Calculations on Be2 Ge1 N4 Si1 in No. 6 with DD-r²SCANH with spin-orbit coupling yield a theoretical E_gap of 6.8 eV. With HSE06, we obtain for open-framework Si (Si24) a theoretical E_gap of 1.0 eV. When it is measured, the band gap is 1.29 eV (powder, optical absorption edge). With PBE, we obtain for F11 Na1 Ni1 Zr2 in No. 12 a theoretical E_gap of 1.9 eV. With PBE0, we obtain for K1 O8 S2 Sc1 in No. 166 a theoretical E_gap of 7.1 eV. Calculations on Ca1 Mn2 Sb2 in No. 109 with HSE06 yield a theoretical E_gap of 1.0 eV. With r2SCAN, we obtain for Na1 O2 Tl1 in No. 141 a theoretical E_gap of 1.1 eV. Calculations on Na3 Sb1 Se3 in No. 221 with HSE06 yield a theoretical E_gap of 0.0 eV. With HSE06, we obtain for Al1 Li1 N4 Si2 in No. 7 a theoretical E_gap of 6.0 eV. Calculations on C1 Mn1 Ni3 in No. 221 with r2SCAN yield a theoretical E_gap of 0.0 eV. With HSE06, we obtain for B4 O7 Pb1 in No. 31 a theoretical E_gap of 5.6 eV. With r2SCAN, we obtain for Cs2 F4 Pd1 in No. 12 a theoretical E_gap of 2.5 eV. Calculations on Ca1 Cd1 Cs4 O4 in No. 18 with HSE06 yield a theoretical E_gap of 3.3 eV. With HSE06, we obtain for Cl2 K1 Li1 O8 in No. 147 a theoretical E_gap of 8.1 eV. Calculations on Al1 Sc1 Se3 in No. 161 with r2SCAN yield a theoretical E_gap of 1.7 eV. Calculations on hexagonal FeSe in P63/mmc with r2SCAN yield a theoretical E_gap of 0.0 eV. Calculations on PbC8Bi in Pmmm with r²SCAN+rVV10 yield a theoretical E_gap of 0.0 eV. Calculations on Br1 Cr1 S1 in No. 59 with PBE yield a theoretical E_gap of 0.5 eV. As measured, it has an optical gap of 1.37 eV (20 K, exciton resonance from polarised reflectance). Calculations on Al2 Be1 S3 Se1 in No. 31 with r²SCANh yield a theoretical E_gap of 3.4 eV. With r2SCAN, we obtain for F1 Li7 N2 in No. 164 a theoretical E_gap of 2.2 eV. With HSE06, we obtain for Al2O2BrCl in Amm2 a theoretical E_gap of 5.6 eV. Calculations on As4 Ge3 Sb2 Te1 in No. 160 with vdW-DF3-opt2 yield a theoretical E_gap of 0.0 eV. Calculations on C1 Ca1 O3 in No. 76 with HSE06 yield a theoretical E_gap of 6.7 eV. Calculations on Be1 Ca1 H4 O4 in No. 9 with r2SCAN yield a theoretical E_gap of 5.3 eV. With HSE06, we obtain for F1 H2 Lu3 O3 in No. 156 a theoretical E_gap of 5.4 eV.